Calculated properties

With LDA, we obtain for ordered Mg$_{0.5}$Zn$_{0.5}$O in R3m a ΔE$_{f}$ of -2.34 eV per atom.
Calculations on TiMoTe$_{4}$ in P2$_{1}$/m (-3% biaxial strain in the (001) plane) with PBE+D3(BJ) yield a cell length a of 6.161 Å, a unit-cell edge length b of 3.425 Å, a cell length c of 13.96 Å, a density of 7.446 g/cm^3, a mean NN distance of 2.717 Å and a shortest center-to-vertex distance in the Te coordination polyhedron of 2.680 Å.
Calculations on ordered MoSe$_{0.5}$Te$_{1.5}$ in P3m1 with LDA yield a V/N of 22.5 Å3/atom.
With PBEsol, we obtain for CaCd$_{2}$ZnO$_{4}$ in Cm an electron band mass of 0.16 m_0.
Calculations on HfSi in Cmmm with PBEsol (remark: doubtful: it includes the strain energy of another functional's geometry) yield a ΔE$_{f}$ of -0.53 eV per atom. Experiment gives HfSi (Pnma) a formation enthalpy of -142 kJ/mol (298 K).
Calculations on CaSn in Cmcm with PBE+D3(BJ) yield a V/N of 29.7 Å3/atom.
Calculations on ordered HfSe$_{1.25}$Te$_{0.75}$ in Cm (Cm order with 50% unlike pairs) with PBE+D3(BJ) yield a ΔE$_{f}$ of -1.13 eV per atom.
With rSCAN, we obtain for ordered W$_{0.5}$Mo$_{0.5}$O$_{3}$ in Cmm2 (+1.5% uniaxial strain along [001]) a calculated lowest direct band-gap energy E$_{dir}$ of 1.199 eV.
With PBEsol, we obtain for ZnIn$_{6}$GeN$_{8}$ in P3m1 (remark: doubtful: it includes the strain energy of another functional's geometry) a ΔE$_{f}$ of -0.17 eV per atom.
With GW (G0W0 from PBE), we obtain for HfZrO$_{3}$S in Pmm2 a calculated lowest direct band-gap energy E$_{dir}$ of 2.908 eV.
With PBE, we obtain for Ca$_{2}$PbSnO$_{6}$ in Pmm2 (on the lattice of Ca2TiSnO6) (remark: doubtful) an orientationally averaged effective hole mass (harmonic average) of 1.748 m_0.
Calculations on NaInS2 in R-3m (+2% biaxial strain in the (0001) plane) with LDA yield a strain energy of 6.008 meV per atom and an average in-plane normal stress (+ tensile, − compressive) of 2.530 GPa.
With SevenNet-0 (machine-learned potential), we obtain for PbSiGe in Cm (remark: doubtful: it relaxed to a cell whose proportions differ from the given one's by over 8%) a V/N of 28.9 Å3/atom.
Calculations on ZrO$_{2}$ in P4$_{2}$/nmc (-3.6% biaxial strain in the (001) plane) with GW (G0W0 from PBE) yield a calculated lowest direct band-gap energy E$_{dir}$ of 5.980 eV. As measured, ZrO2 (tetragonal, P42/nmc) has a smallest direct gap of 5.87 eV (film, nanostructure, 5 nm layers in Al2O3 nanolaminate, Al2O3 absorption subtracted, optical transmission and reflection).
Calculations on Zn$_{3}$Ga$_{2}$O$_{6}$ in R3m (-1% biaxial strain in the (0001) plane) with PBE yield a (0001) out-of-plane strain of 0.751 %.
Calculations on ordered In$_{0.5}$Ga$_{0.5}$Sb in Ima2 with PET-OMAD-S+D3(BJ) (machine-learned potential) yield a shear modulus (VRH average) of 23.11 GPa, an isotropic Young's modulus in the Voigt–Reuss–Hill (VRH) scheme of 60.02 GPa, an ω$_{max}$(Γ) of the simulation cell of 211.6 1/cm, an E − E(P$\bar{4}$m2 ordering) of 3.484 meV per atom, a Poisson's ratio (Hill) of 0.299 and an estimated Vickers hardness (empirical correlation) of 3.489 GPa.
With PBE0@PBE, we obtain for SiO$_{2}$ in P6$_{2}$22 (-1.2% biaxial strain in the (0001) plane) a calculated lowest direct band-gap energy E$_{dir}$ of 8.290 eV. In experiments on unstrained SiO2 (P42/mnm), the optical gap is 8.75 eV (single crystal, 290 K, optical absorption threshold).
Calculations on SnPb$_{2}$CGe$_{2}$ in P3m1 with rev-vdW-DF2 yield a ΔE$_{f}$ of 0.71 eV per atom.
Calculations on Pb$_{2}$CaI$_{6}$ in P3m1 (+0.75% biaxial strain in the (0001) plane) with PBE+D3(BJ) yield a (0001) out-of-plane strain of -0.683 %.
Calculations on SiBr$_{4}$ in P2$_{1}$/c (+0.75% uniaxial strain along [001]) with HSE06 yield a calculated E$_{g}$ of 5.30 eV.
With HSE03, we obtain for a sheet of PbSe a calculated E$_{g}$ of 1.55 eV.
With PBEsol, we obtain for TiTaO$_{4}$ in P$\bar{4}$m2 (at 2.5 GPa) a cell length a of 3.449 Å, a cell length c of 5.010 Å, a density of 8.158 g/cm^3, a mean NN distance of 1.976 Å and a mean Ti-site bond distance (CN = 4) of 1.985 Å.
Calculations on perovskite CdTiO$_{3}$ in Pnma with PBEsol yield a ΔE (vs. Imma phase) of -10.57 meV per atom.
Calculations on ordered WSnS$_{0.5}$Se$_{3.5}$ in P3m1 with PBE+D3(BJ) yield a V/N of 21.8 Å3/atom.